First-principles data

## RbKNaTaSe4 [I-4]
PBEsol results
energy of formation: -1.01 eV per atom

## AgAlO2 [P63/mmc], +3% uniaxial strain along [0001]
PBEsol results
calculated band gap: 1.28 eV
experiment: unstrained AgAlO2 (β, cristobalite type): band gap = 2.83 eV

## chalcopyrite AgGaS2 [I-42d], -1.5% biaxial strain in the (110) plane
PET-OMat-S (machine-learned potential) results
volume: 21.8 Å³ per atom
experiment: unstrained AgGaS2 (I-42d): volume = 21.30 Å³/atom (diffraction)

## Rh5CuAl4 [P4/mmm]
PBEsol results
volume: 13.0 Å³ per atom

## MnP-type PdSi, -2.4% uniaxial strain along [001]
HSE06 results
calculated band gap: 0.00 eV
experiment: unstrained PdSi (B31, Pnma): band gap = 0 eV (a metal, no gap)

## AgMg3Zn2 [Amm2]
PET-OMat-S (machine-learned potential) results
remark: without LO-TO splitting
top optical phonon: 276 cm⁻¹

## Sc4SiGeS2 [I-4m2]
r2SCAN results
volume: 19.3 Å³ per atom

## Co4Rh [I4/m]
LDA results
remark: doubtful: it includes the strain energy of another functional's geometry
energy of formation: 0.12 eV per atom

## Cd3Zn2S3Se2 [R3m]
mBEEF results
volume: 24.7 Å³ per atom

## TaPt [Cmcm]
r2SCAN results
volume: 16.6 Å³ per atom

## NiAuIn [Imma], +3% uniaxial strain along [010], other dimensions held
r2SCAN results
mean distance to the nearest neighbour: 2.659 Å
shortest distance from Ni to its first shell of neighbours: 2.659 Å
longest distance from Ni to its first shell of neighbours: 2.765 Å

## ordered Ga0.2In0.8N [I-4m2]
PBEsol results
elastic constant C44: 86.45 GPa
Poisson's ratio (Hill average): 0.318
Vickers hardness (empirical estimate): 8.964 GPa
longitudinal speed of sound in a polycrystal: 5.717 km/s
transverse speed of sound in a polycrystal: 2.951 km/s
elastic Debye temperature: 402.6 K

## ordered Mg0.5Zn0.5Se [R3m]
PBEsol+D3(BJ) results
calculated smallest direct gap: 1.532 eV

## Nb2Pt [I4/mcm], at 6 GPa
r2SCAN+SOC results
density of states within about 0.2 eV of the Fermi level: 0.835 states/eV per atom

## Mg2Hg2S3Se [R3m]
PET-OMat-S (machine-learned potential) results
elastic constant C44: 14.57 GPa
Poisson's ratio (Hill average): 0.349
longitudinal speed of sound in a polycrystal: 3.773 km/s
transverse speed of sound in a polycrystal: 1.819 km/s
elastic Debye temperature: 205.9 K

## ordered Sn0.2Si0.8 [C2/m]
PET-OMAD-S (machine-learned potential) results
volume: 22.5 Å³ per atom

## CaPbHf2O6 [Imm2], +2% biaxial strain in the (100) plane
r2SCAN results
remark: without LO-TO splitting
top optical phonon: 784 cm⁻¹

## KLu2FeO6 [R-3]
r2SCAN results
remark: doubtful: two programs disagree under PBEsol
calculated band gap: 1.29 eV

## LiAgPb2I6 [R3]
PBEsol results
remark: without LO-TO splitting
top optical phonon: 193 cm⁻¹

## BaSr3AsSe2I [Pm]
PBEsol results
energy of formation: -1.75 eV per atom

## Cd3Zn2Se2Te3 [Imm2], +2% biaxial strain in the (010) plane
r2SCAN results
lowest optical phonon at the zone centre (negative if imaginary): 30.12 cm⁻¹

## LaAlH6 [Fm-3m]
HSE06 results
volume: 15.9 Å³ per atom

## RbKNb2O6 [I4mm]
MACE-MPA-0 (machine-learned potential) results
volume: 14.2 Å³ per atom

## InAl3PAs3 [Pmm2], -1% uniaxial strain along [010]
r2SCAN+D3(BJ)-ATM results
volume: 23.2 Å³ per atom